DFT results

compound; symmetry; system; method; remark; result; measured
InGa2PAs2; Imm2; -; PET-OMat-S (machine-learned potential); -; formation enthalpy -0.31 eV/atom; -
L12 Ir3Ta; Pm-3m; neutral carbon interstitial (C_i), 32-atom supercell, Ir-rich conditions; DFT-LDA; doubtful: it includes the strain energy of another functional's geometry; formation enthalpy 1.46 eV; -
(101) ThCr2Si2-type Co2SrP2 surface; -; 3.5 Å thick layer; DFT (PBEsol); -; "average nearest-neighbor distance 2.315 Å; extent of the slab's atomic coordinates along the surface normal 2.404 Å; min. internuclear distance 2.128 Å"; -
(11-20) rhombohedral Al4GaP5 surface; R3m; 7.8 Å thick layer; PBE+D4; -; E_vac − E_CBM 4.45 eV; -
trigonal GaInSc2O6; P-3m1; -; MACE-MPA-0 (machine-learned potential); without LO-TO splitting; highest optical phonon frequency at Γ 588 1/cm; -
trigonal GaSb; P3m1; neutral gallium vacancy (V_Ga), 36-atom supercell, Ga-rich conditions; PET-OMat-S (machine-learned potential); -; formation enthalpy 1.84 eV; -
(110) monoclinic ZrHf4C5 surface; C2/m; 12.3 Å thick layer; DFT (r2SCAN); -; electron work function 3.67 eV; -
monoclinic GaAl2In3N6; Cm; -; PBE+D4; -; "calculated widest DOS gap near the Fermi level E_F 0.725 eV; calculated electronic gap between occupied and empty levels 0.725 eV"; -
(11-20) trigonal GeSi3 surface; P3m1; H-passivated thin film, t = 15.6 Å; DFT (PBE); -; calculated E_g^dir 1.209 eV; -
orthorhombic PtSi; Pnma; (010) surface, 7.2 Å film; DFT (r2SCAN); doubtful: it includes the strain energy of another functional's geometry; surface formation energy 1.59 J m-2; -
(001) rutile TiO2 surface; -; 5.9 Å thick layer; DFT (PBEsol); -; valence band maximum below the vacuum level 6.86 eV; ionisation energy 7.57 eV (single crystal, (001) face, UPS work function plus XPS valence-band edge)
(110) tetragonal PbSnS2 surface; P4/mmm; 8.7 Å thick layer; DFT (r2SCAN); -; E_vac − E_CBM 3.44 eV; -
W2B; I4/mcm; neutral O interstitial, under -2% of biaxial strain in the (001) plane, 24-atom cell; DFT (PBE); -; density of states within about 0.4 eV of the Fermi energy 0.506 states/eV per atom; -
(100) orthorhombic NiPtFe surface; Imm2; 6.7 Å thick layer; DFT (PBE); -; electron work function 4.50 eV; -
γ-InSe; -; freestanding sheet, 1 layer thick; PBE+D3(BJ); -; E_vac − E_CBM 4.36 eV; InSe (layered, R3m): electron affinity 4.45 eV (few layers)
rhombohedral Pb3Si2GeCl18; R32; -; PBE+D3(BJ); -; formation enthalpy -1.09 eV/atom; -
fluorite-type CoSi2; Fm-3m; nickel atom occupying a cobalt lattice site (Ni_Co), 1/8 substitution; DFT (r2SCAN); -; density of states within about 0.4 eV of the Fermi energy 0.305 states/eV per atom; -
(11-20) rhombohedral Pb4S3Se surface; R-3m; 4.3 Å thick layer; DFT (PBE); -; "average nearest-neighbor distance 2.746 Å; extent of the slab's atomic coordinates along the surface normal 2.034 Å; min. internuclear distance 2.727 Å"; -
monoclinic ZrHf3Se8; P2/m; vanadium atom occupying a hafnium lattice site (site 2 of 2), 1/6 substitution; PBE+D3(BJ); -; "cell length a 6.028 Å; length of lattice vector b 7.344 Å; lattice parameter c 6.372 Å; ⟨d_NN⟩ (dopant site, 6-fold coordination) 2.562 Å; volume change per atom -3.093 %"; -
(100) orthorhombic PtGe2 surface; Pnnm; 5.8 Å thick layer; CHGNet 0.3.0 (machine-learned potential); -; surface formation energy 0.86 J m-2; -
tetragonal ZnCdSe2; P-4m2; -; MACE-MPA-0+D3(BJ) (machine-learned potential); -; mean atomic volume 25.7 Å³/atom; -
monoclinic Sn2Si3C2Ge3; Cm; gallium atom occupying a tin lattice site (Ga_Sn) (3-fold site), 1/6 substitution; DFT (r2SCAN); -; ΔE_sub -0.57 eV; -
ZnSe; I-4m2; Bi substituting for Se, under -1% of biaxial strain in the (001) plane, 1 in 16; PET-MAD-S 1.6+D3(BJ) (machine-learned potential); -; ΔE_sub 3.05 eV; -
orthorhombic MoW2Si6; C222; neutral tungsten vacancy (V_W), 36-atom supercell, referenced to the pure elements; DFT (PBEsol); doubtful: it includes the strain energy of another functional's geometry; formation enthalpy 2.52 eV; -
hexagonal CuAl; P-6m2; -; DFT-LDA; -; "density of states within about 0.2 eV of the Fermi energy 0.234 states/eV per atom; avg. Fermi velocity v_F 8.657 10⁵ m/s"; -
beta-BiI; -; selenium atom occupying an iodine lattice site (Se_I) (site 1 of 2), 1/12 substitution; DFT-LDA; -; "calculated widest DOS gap near the Fermi level E_F 0.339 eV; calculated electronic gap between occupied and empty levels 0.000 eV"; BiI (C2/m): band gap 0.14 eV (ARPES on cleaved)
tetragonal Ti2CaSrO6; I-42m; -; MACE-MPA-0 (machine-learned potential); -; mean atomic volume 11.9 Å³/atom; -
(100) tetragonal InTe surface; I4/mcm; 4.3 Å thick layer; HSEsol; -; calculated E_g^dir 1.209 eV; bulk InTe (tetragonal TlSe-type, I4/mcm): band gap 0.4 eV (77 K, scanning tunnelling spectroscopy)
monoclinic SnGeS2Se2; Pm; freestanding sheet, 3 monolayers; rev-vdW-DF2; -; calculated E_g 0.00 eV; -
(111) cubic C surface; Fd-3m; H-passivated thin film, t = 10.3 Å; r²SCAN+D4; doubtful: it includes the strain energy of another functional's geometry; surface energy referenced to the bulk and molecular H2 -0.796 J m-2; -
In2SeS; -; sheet; hybrid DFT (HSE06); doubtful; valence band maximum below the vacuum level 6.64 eV; -
(010) monoclinic RbKCs2S6 surface; Cm; 15.3 Å thick layer; PET-MAD-S 1.6 (machine-learned potential); -; surface formation energy 0.26 J m-2; -